Computed values

HgTe (P3221), +3.6% shear strain between [11-20] and [0001]
functional: MACE-MPA-0 (machine-learned potential)
remark: without LO-TO splitting
maximum zone-center phonon frequency (no LO-TO splitting): 168 cm⁻¹
measured: HgTe (zinc blende, F-43m): highest zone-centre phonon = 116 cm⁻¹ (film, 1.5 K, resonant Raman scattering)

RbZn$_2$BO$_3$Cl$_2$ (R32)
functional: SevenNet-0 (machine-learned potential)
remark: without LO-TO splitting
maximum zone-center phonon frequency (no LO-TO splitting): 1211 cm⁻¹

SnZr$_3$STe$_7$ (P3m1)
functional: rVV10
remark: without LO-TO splitting
maximum zone-center phonon frequency (no LO-TO splitting): 251 cm⁻¹

TiSnS4 (P3m1), -2% biaxial strain in the (0001) plane
functional: PET-OMat-S+D3(BJ) (machine-learned potential)
remark: without LO-TO splitting
maximum zone-center phonon frequency (no LO-TO splitting): 388 cm⁻¹